B4 MgSe; r2SCAN meta-GGA; enthalpy of formation: -1.47 eV per atom [lab value: MgSe (NaCl type (B1), Fm-3m): formation enthalpy -272 kJ/mol (298 K)]
Na1 O5 Ta1 Th1 (#129); r2SCANh; volume: 17.1 Å³/atom
Sc2Te3 (Immm); the learned potential PET-MAD, at its own relaxed structure and not DFT's; MLIP-relaxed volume: 30.67 Å³/atom; E_f (MLIP energies, MLIP-relaxed geometries): -1.418 eV per atom; MLIP energy above competing phases (MLIP-relaxed structures): 42 meV atom⁻¹ [lab value: Sc2Te3 (Fddd): volume 29.41 Å³/atom (298 K, diffraction)]
Al1 Co1 Si1 (#11); r2SCAN meta-GGA; volume: 13.4 Å³/atom
TiRu2 (P21/m); r2SCAN meta-GGA; volume: 14.2 Å³/atom
Al5 C5 V2 (#194); r2SCAN meta-GGA; magnetic moment per atom: 0.00 μ_B/atom
Be2SiO4 (I-42d); r2SCAN meta-GGA; enthalpy of formation: -2.94 eV per atom [lab value: Be2SiO4 (trigonal, R-3): formation enthalpy -2146 kJ/mol (298 K)]
Mg3 N1 Sb1 (#221); DD-RSH-CAM with spin-orbit coupling; offset of the lowest direct gap above the band gap calculated with DD-RSH-CAM: 0.21 eV
RhZrTe4 (Pmn21); r2SCAN+rVV10; enthalpy of formation: -0.74 eV per atom
Co3 Si1 (#63), double counting: fixed, bands: pbesol, kelvin: 600; PBEsol+DMFT at 600 K with a fixed double counting; magnetic-ion character at the poorer band edge in DMFT, set to 0 if gapless or if a wide band determines the gap: 0.00 %
Sc2Au3P4 (P1); r2SCAN+rVV10; volume: 19.2 Å³/atom
CuSnO3 (Cc); r2SCAN+U; calculated band-gap energy: 1.80 eV